At the PBE level, CoNi2Fe (P4/mmm) shows an energy of formation of -0.1 eV/atom. According to PBEsol, ordered K₀.₅Cs₀.₅Cl₀.₅I₀.₅ (P4/mmm) (2 GPa) (remark: doubtful) has a hole mass (harmonic mean over directions) of 0.768 m_e. At the PBEsol level, ordered Hf₀.₅Ti₀.₅Si (P2₁/m) (biaxial ε_∥ = +1.2%, (001) plane) shows a density of states within about 0.2 eV of the Fermi level of 0.275 states/eV per atom, an energy relative to the unstrained cell of 3.869 meV/atom and a mean in-plane stress, positive in tension of 3.376 GPa. According to GW (G0W0@PBE), KTaO3 (Pm-3m) has a calculated smallest direct gap of 4.132 eV. Experiment gives KTaO3 (Pm-3m) a smallest direct gap of 4.35 eV (single crystal, spectroscopic ellipsometry). According to PBE+D3(BJ), TiHf₂S₆ (P3̄m1) (+1.6% biaxial strain in (0001), no Poisson relaxation) has a mean distance to the nearest neighbour of 2.510 Å, a shortest distance from Ti to its first shell of neighbours of 2.463 Å and a longest distance from Ti to its first shell of neighbours of 2.463 Å. At the PBEsol level, ordered Ge₀.₂₅Si₀.₇₅ (P2₁/m) shows a volume of 21 Å³/atom. At the PET-OMat-S (machine-learned potential) level, MnCrF4 (Cmmm) shows a lowest optical phonon at the zone centre (negative if imaginary) of -254.6 cm⁻¹. At the WC level, TaBiSe₄ (P6̄m2) (+1.5% biaxial strain in (0001), no Poisson relaxation) shows a density of states within about 0.2 eV of the Fermi level of 0.776 states/eV per atom.